Computed values

compound, space group, system, functional, volume [Å³ per atom], experimental value
Pb6CdSe7, I4/mmm, -, PET-OMAD-S (machine-learned potential), 28, -
cubic TaIrSi, "F4̄3m, no. 216", -, WC, 17, TaIrSi (Pnma): volume 14.64 Å³/atom (diffraction)
trigonal W₂Nb₂SSe₇, "P3m1, no. 156", -, rVV10, 22, -
1T-PtTe₂, -, uniaxial strain ∥ [112̄0]: -0.5%, r²SCAN, 26, unstrained PtTe2 (P-3m1): volume 24.43 Å³/atom (diffraction)
delafossite LaCuO2, R-3m, -, PBEsol, 18, volume 18.10 Å³/atom (diffraction)
cubic ordered Zr₀.₅Ti₀.₅Zn₂, "F4̄3m, no. 216", +0.75% isotropic strain within the (001) plane, r²SCAN, 16, -
rhombohedral Pb₃Cd₂S₃Te₂, "R3m, no. 160", -, PBEsol, 26, -
zinc-blende CdTe, F-43m, -, HSE06, 35, volume 34.01 Å³/atom (diffraction)
CdZn2S2Se, Cmc21, -, PBEsol, 22, -
rutile-type IrO₂, -, -, LDA, 10, volume 10.68 Å³/atom (diffraction)
rhombohedral Ga₃Al₂N₄P, "R3m, no. 160", -, SevenNet-l3i5 (machine-learned potential), 12, -
triclinic Zr₂TaNb₅S₁₂, "P1, no. 1", -, r²SCAN, 22, -
orthorhombic Ti₄TaV₃Mn₂, "Amm2, no. 38", uniaxial strain ∥ [100]: +3%, PBEsol, 14, -
rhombohedral Sc₂C, "R3̄m, no. 166", -, PET-OMat-S (machine-learned potential), 18, -
L12 Mn₃Pt, "Pm3̄m, no. 221", uniaxial strain ∥ [110]: -1.2%, mBEEF, 15, unstrained Mn3Pt (Pm-3m): volume 14.08 Å³/atom (diffraction)
trigonal Hf₃NbGa₂N₂, "P3m1, no. 156", -, HSE06, 15, -